1. AlInCu2Te4 (I-42m, #121): DFT (LDA) calculated band gap 0.20 eV
2. ordered Hf0.25Ti0.75Zn (I4/mmm, #139): DFT-PBEsol (remark: without LO-TO splitting) highest Γ-point phonon frequency 277 cm-1
3. cubic aluminum nitride (F-43m, #216), -3% uniaxial strain along [110], other dimensions held: DFT-PBEsol total (electronic + ionic) dielectric constant 8.3; vs experiment: AlN (F-43m): static permittivity 8.07 (film, from the ellipsometric dielectric function)
4. ZnCd4SeTe4 (I-4m2, #119), -1.5% biaxial strain in the (001) plane: DFT-HSE06 a-axis lattice constant 4.450 Å, lattice constant c 32.66 Å, crystallographic density Dx 5.673 g cm⁻³, mean nearest-neighbour (NN) spacing 2.733 Å, shortest Cd–neighbor distance in the first coordination shell 2.682 Å, longest Cd bond length in the first coordination shell 2.820 Å
5. α-tin, +1.5% biaxial strain in the (001) plane: DFT-r2SCAN orientation-averaged phonon thermal conductivity at 300 K 21.93 W/m·K, basal-plane (⊥ c) lattice thermal conductivity at T = 300 K 22.76 W/m·K, lattice thermal conductivity κL along c at 300 K 20.27 W/m·K, directionally averaged lattice thermal conductivity at 300 K without isotope scattering 23.17 W/m·K; vs experiment: unstrained Sn (I41/amd): thermal conductivity 0.743 W/(cm K) (in the basal plane, 298.2 K), thermal conductivity 0.516 W/(cm K), or 51.6 W/(m K) (along c, 298.2 K); unstrained Sn (tetragonal (white tin), I41/amd): thermal conductivity 63 W/(m K)
6. FePTe (P21/c): HSEsol V/N 15.8 Å³ per atom
7. Ga7P6Sb (R3m): SOGGA11 (remark: doubtful: it includes the strain energy of another functional's geometry) formation energy -0.28 eV/atom
8. AgLi3I4 (I-42m, #121): SevenNet-0 (machine-learned potential) formation energy -1.11 eV/atom
9. Ni2ZrB2 (I4/mmm, #139): SevenNet-l3i5 (machine-learned potential) arithmetic mean of the Voigt and Reuss shear moduli 98.55 GPa, isotropic Young's modulus in the Voigt–Reuss–Hill (VRH) scheme 256.3 GPa, elastic constant C11 330.6 GPa, elastic constant C12 175.3 GPa, elastic constant C13 152.3 GPa, elastic constant C33 305.9 GPa
10. NiCu3Ag2 (P-3m1), -1% uniaxial strain along [0001]: DFT-HSE06 minimum optical phonon frequency ω_min at the Γ point (imaginary modes negative) 46.65 cm-1
11. PtHfSi (F-43m, #216), +2% uniaxial strain along [001]: DFT-r2SCAN calculated lowest direct bandgap 2.438 eV
12. BaMnGe (P4/nmm), -3% biaxial strain in the (100) plane, other dimensions held: DFT-r2SCAN (remark: doubtful: this method may have relaxed the cell to another structure than the given one; without LO-TO splitting) highest Γ-point phonon frequency 219 cm-1
13. Ta2Si (P-3m1), -3% biaxial strain in the (10-10) plane: HISS minimum optical phonon frequency ω_min at the Γ point (imaginary modes negative) 131.1 cm-1
14. zirconium monoxide (ZrO) (Fm-3m, #225), on the lattice of ZrC: DFT-r2SCAN mean nearest-neighbour (NN) spacing 2.356 Å, mean bond length between the O site and its 6 nearest neighbours 2.356 Å
15. PtHf2S6 (P-3m1, #164), -1% uniaxial strain along [11-20]: rVV10 ΔE vs. the undeformed cell 0.941 meV atom⁻¹, σ (uniaxial, tension positive) -1.392 GPa
16. Cu3Mg2P (R-3m, #166), on the lattice of Mg2Cu3As: DFT-PBEsol minimum optical phonon frequency ω_min at the Γ point (imaginary modes negative) 86.63 cm-1
17. ZrK2TeO6 (Fm-3m, #225): RS-DDH calculated lowest direct bandgap 4.937 eV
18. AlRu3Sc2 (Cmmm, #65): DFT-r2SCAN electron-phonon mass enhancement parameter λ 0.428, electron mean free path (EMFP) at 300 K 6.893 nm
19. TaInSe4 (P2/c, #13): DFT-r2SCAN mean radius of the first coordination shell around the selenium site 2.618 Å
20. Sn8Cu2AuIn (I4/mmm, #139): r2SCAN+rVV10 average DOS within approximately ±0.4 eV of the Fermi level 0.411 states/eV per atom
21. cesium tin chloride (CsSnCl3) (Pnma, #62): DFT-r2SCAN formation energy -1.65 eV/atom
22. LiScNiPb (F-43m): DFT-r2SCAN bulk modulus K 90 GPa
23. In3AlP3Sb (R3m): DFT-r2SCAN calculated band gap 0.72 eV
24. Cd2ZnSeTe2 (Cm): DFT-HSE06 calculated band gap 1.57 eV
25. ZnHg3S2Te2 (Pmm2, #25): DFT-r2SCAN crystallographic density Dx 7.127 g cm⁻³, mean nearest-neighbour (NN) spacing 2.610 Å, a-axis lattice constant 4.307 Å, b 4.368 Å, mean bond length between the Hg site and its 4 nearest neighbours 2.700 Å
26. SnCdPb2Se4 (R3m, #160), +0.8% uniaxial strain along [0001]: vdW-DF-cx calculated band gap 0.32 eV
27. SnHf2 (Cmmm, #65): DFT-PBEsol average DOS within approximately ±0.2 eV of the Fermi level 0.654 states/eV per atom
28. KNa2TlBrCl3 (Pm), +1.5% biaxial strain in the (001) plane: SevenNet-0 (machine-learned potential) ΔE vs. the undeformed cell 1.114 meV atom⁻¹, average in-plane stress (σxx + σyy)/2 (tensile > 0) 0.405 GPa
29. ordered CaSe0.5S0.5 (R-3m, #166): DD-RSH-CAM calculated band gap 3.81 eV
30. ordered HgS0.25Se0.75 (P3m1, #156): DFT-r2SCAN minimum optical phonon frequency ω_min at the Γ point (imaginary modes negative) 18.03 cm-1
31. MgSrRb2Sb2 (P-4m2, #115): PET-OMAD-S (machine-learned potential) minimum optical phonon frequency ω_min at the Γ point (imaginary modes negative) 52.50 cm-1, orientation-averaged phonon thermal conductivity at 300 K 0.734 W/m·K, basal-plane (⊥ c) lattice thermal conductivity at T = 300 K 0.797 W/m·K, lattice thermal conductivity κL along c at 300 K 0.609 W/m·K, directionally averaged lattice thermal conductivity at 300 K without isotope scattering 0.736 W/m·K
32. Al2Pt2Rh (P-3m1, #164): DFT-PBEsol average DOS within approximately ±0.2 eV of the Fermi level 0.218 states/eV per atom, arithmetic mean of the Voigt and Reuss shear moduli 79.29 GPa, isotropic Young's modulus in the Voigt–Reuss–Hill (VRH) scheme 208.8 GPa, elastic constant C11 299.0 GPa, elastic constant C12 141.2 GPa, elastic constant C13 127.8 GPa